DFT results

Compound, Space group, System, Method, Remark, Result, experiment
Hf4ZrTiSi2O16, P-4m2, -, LDA, -, hole conductivity effective mass (directional harmonic mean) 5.927 m₀, -
Lu4Bi3P, Pm-3m, on the lattice of Lu4Sb3P, PBEsol, doubtful, longitudinal sound velocity vl (polycrystalline) 3.680 km/s; transverse acoustic velocity vT in polycrystalline form 2.101 km/s; Debye temperature derived from elastic moduli 236.7 K, -
ordered Ta0.4Nb0.6N, "P-6m2, hexagonal", +1.2% biaxial strain in the (0001) plane, SevenNet-l3i5 (machine-learned potential), -, total energy per atom referenced to zero strain 7.148 meV/atom; mean in-plane stress σ∥ (positive = tensile) 8.427 GPa, -
CdI2-type PdTe2, -, -, MACE-MPA-0 (machine-learned potential), -, atomic volume 25.4 A^3/atom, "volume = 23.90 Å³/atom (113 K, diffraction)"
SrZn2Ge2, "I4/mmm, tetragonal", -, SevenNet-0 (machine-learned potential), -, formation enthalpy -0.39 eV atom⁻¹, -
LaCu2Si, R-3m, -, PBE, -, DOS near EF (about ±0.2 eV) 0.563 states/eV per atom; average band velocity magnitude at EF 4.898 10⁵ m/s, -
B1 InN, -, -, GFN1-xTB (tight binding), -, bulk modulus K 124 GPa, bulk modulus = 170 GPa
GeBi2S2Te2, -, "two-dimensional structure, +0.8% uniaxial strain in its plane, at right angles to a shortest lattice vector", PBEsol, -, mean NN distance 2.825 Å; thickness excluding van der Waals radii 10.66 Å; shortest S nearest-neighbour distance 2.538 Å; longest S bond length in the first coordination shell 2.737 Å; resulting in-plane strain in the transverse direction -0.283 %, -
Sb6TeSe5, "P3m1, trigonal", -, SevenNet-l3i5 (machine-learned potential), doubtful: it includes the strain energy of another functional's geometry, formation enthalpy -0.19 eV atom⁻¹, -
hcp Ti, -, -0.8% biaxial strain in the (0001) plane, r²SCAN, -, atomic volume 17.1 A^3/atom, unstrained Ti (P63/mmc): volume = 17.66 Å³/atom (diffraction)
SrPbRu2O6, "I-42m, tetragonal", +0.5% biaxial strain in the (110) plane, PBEsol, -, DOS near EF (about ±0.2 eV) 0.539 states/eV per atom; spin polarization near the Fermi level -23.67 %; maximum spin magnetic moment on a single atom 0.829 μ_B; total energy per atom referenced to zero strain 0.556 meV/atom; mean in-plane stress σ∥ (positive = tensile) 1.660 GPa, -
Si3CO8, "C2, monoclinic", -1.5% biaxial strain in the (001) plane, GLLB-SC, -, theoretical band-gap energy 9.93 eV, -
Ga2AlP3, "Cc, monoclinic", -, PBEsol, -, energy difference ΔE with respect to the Imm2 ordered configuration -0.040 meV/atom, -
ScFe6Ge6, "P6/mmm, hexagonal", spins alternating (0001) planes, PBE, -, crystal density 7.574 g cm⁻³; mean NN distance 2.524 Å, -
MgCuNF, "P3m1, trigonal", -, SevenNet-0 (machine-learned potential), -, atomic volume 13.7 A^3/atom, -
CuBiOTe, P4/nmm, +2% biaxial strain in the (100) plane, PET-OMat-S (machine-learned potential), -, atomic volume 20.5 A^3/atom, -
TaVCN, "R3m, rhombohedral", -, LAK, -, formation enthalpy -0.83 eV atom⁻¹, -
SrZrO3, "Pm-3m, cubic", at 5 GPa, GW (G0W0@PBE), -, theoretical band-gap energy 5.06 eV, -
ordered W0.5Mo0.5N, "Imm2, orthorhombic", -, PBEsol, -, DOS near EF (about ±0.2 eV) 0.529 states/eV per atom; average band velocity magnitude at EF 5.862 10⁵ m/s, -
MgSbF5, "P21/c, monoclinic", +1.6% biaxial strain in the (010) plane, LDA, -, hole conductivity effective mass (directional harmonic mean) 4.021 m₀; total energy per atom referenced to zero strain 1.519 meV/atom; mean in-plane stress σ∥ (positive = tensile) 1.178 GPa, -
HgMg5Se2Te4, "P3m1, trigonal", -, PET-OMat-S (machine-learned potential), -, G_Hill 12.36 GPa; Young's modulus E in the Hill approximation 33.34 GPa; second-order elastic constant C11 54.34 GPa; second-order elastic constant C12 31.14 GPa; second-order elastic constant C13 24.32 GPa; second-order elastic constant C33 62.26 GPa, -
SrFeCO2, "P4/mmm, tetragonal", -, PBE, -, min. optical phonon freq. at Γ (imag. as negative) -313.2 cm-1, -
NbMoSe4, -, "sheet, +0.8% biaxial strain in its plane", PBEsol, -, E_vac − EF 5.54 eV, -
Sc2InB2N5, "R-3m, rhombohedral", -, LAK, -, electron band mass 0.34 m₀, -